Simulation summary

1. rock-salt NaCl in Fm-3m, +2% uniaxial strain along [001]: HSE06@PBE calculated direct gap Eg,dir 6.426 eV; vs expt.: unstrained NaCl (Fm-3m): band gap 9.0 eV (approximate, optical absorption)
2. Zn3In2S6 in P3m1, #156, +0.75% strain applied along the [1-100] axis: DFT-LDA calculated direct gap Eg,dir 0.162 eV; vs expt.: unstrained Zn3In2S6 (P3m1): band gap 2.8 eV (optical absorption)
3. sulfur in P3121, #152: PBE0+D4+SOC calculated direct gap Eg,dir 4.067 eV
4. Li2BeSiO4 in C2221, -1.5% biaxial strain in the (001) plane: PBE0@PBE calculated direct gap Eg,dir 8.484 eV
5. 1T-hafnium diselenide: hybrid DFT (HSE06) calculated direct gap Eg,dir 2.130 eV; vs expt.: smallest direct gap 2.02 eV (1T, reflectivity)
6. sphalerite-type cadmium telluride, biaxial ε∥ = -1%, (110) plane: GW (G0W0@PBE) calculated direct gap Eg,dir 1.451 eV; vs expt.: unstrained CdTe (F-43m): band gap 1.5 eV (bulk)
7. cubic calcium titanate: HSEsol calculated direct gap Eg,dir 3.806 eV; vs expt.: CaTiO3 (orthorhombic perovskite, Pnma): smallest direct gap 3.5 eV (Gamma-Gamma, approximate)
8. GeSi7 in Cm, started as Cm: GFN1-xTB (tight binding) calculated direct gap Eg,dir 0.717 eV
9. ordered Ga0.75Al0.25P in Amm2, #38, biaxial ε∥ = -1.5%, (001) plane: PBE0@PBE calculated direct gap Eg,dir 2.964 eV
10. ordered Si0.5Ge0.5 in C2/c, #15, P = 2 GPa: HSE06@PBE calculated direct gap Eg,dir 1.202 eV
11. HfSSe in P2/m, #10: GW (G0W0@LDA) calculated direct gap Eg,dir 1.168 eV
12. SiGe7 in Amm2: DFT (r2SCAN) calculated direct gap Eg,dir 0.352 eV